Simulation summary

| Crystal | Symmetry | Functional | Result | measured |
|---|---|---|---|---|
| CsCdGaF6 | Imma | r2SCAN shifted to the HSE06 gap | direct absorption onset at α = 1 μm⁻¹ 7.38 eV; calculated optical absorption onset relative to E_g 1.18 eV; direct absorption onset at α = 10 μm⁻¹ 7.92 eV; direct optical absorption coefficient α at λ = 589 nm 0.00 per μm; limiting efficiency of a 0.5-micrometre-thick solar cell based on the direct absorption spectrum 0.0 % | - |
| Zn2Ga2O5 | R3m | hybrid DFT (HSE06) | calculated E_g^dir 3.01 eV; calculated band-gap energy (incl. SOC) 2.99 eV | - |
| Pt5Al2Ge | Pbam | DFT (r2SCAN) | electronic density of states at the Fermi level N(E_F) 0.40 per eV per atom | - |
| C13H12AgN3O3 | P-1 | r2SCAN+rVV10 | formation energy from the elements -0.19 eV per atom | - |
| Ca2TiTaO6 | C2/m | r2SCAN+U | calculated band gap E_g 0.82 eV | - |
| NaTl2VBr6 | R-3 | r2SCAN+U+rVV10 | main component V_zz of the EFG tensor at Na 0.21 ×10²¹ V/m²; EFG asymmetry (Na) 0.00; magnitude of e²qQ/h at the Na site 0.535 MHz; Na NQR frequency ν_NQR (highest line) 0.268 MHz; main component V_zz of the EFG tensor at Tl 6.18 ×10²¹ V/m²; EFG asymmetry (Tl) 0.00 | - |
| NaZnSbS3 | P21/m | r2SCAN+rVV10 | main component V_zz of the EFG tensor at Na 0.95 ×10²¹ V/m²; EFG asymmetry (Na) 0.24; magnitude of e²qQ/h at the Na site 2.39 MHz; Na NQR frequency ν_NQR (highest line) 1.21 MHz; main component V_zz of the EFG tensor at Zn -2.36 ×10²¹ V/m²; EFG asymmetry (Zn) 0.17 | - |
| potassium stannate trihydrate (K2Sn(OH)6) | R-3 | DFT (r2SCAN) | mean K Bader volume 18.6 Å^3; mean Sn Bader volume 10.0 Å^3; mean O Bader volume 16.2 Å^3; mean H Bader volume 1.9 Å^3 | - |
| KCuPO4·H2O | P21/c | r2SCAN+U | mean atomic volume 11.9 Å3/atom | volume = 11.99 Å³/atom (diffraction) |
| In4AsS3 | I4/mmm | DFT (r2SCAN) | mean atomic volume 22.3 Å3/atom | - |
| V6O11 | P-1 | r2SCAN+U | Pugh ratio (K/G) 2.04; longitudinal sound velocity 8.40 km/s; S-wave velocity V_S 4.57 km/s; average sound velocity 5.10 km/s; Debye temperature 702 K; κ_min 2.1 W/mK | - |
| LaMnO4 | I41/amd | r2SCAN+U | VB1–VB2 splitting in the spin channel of the VBM 0.16 eV | - |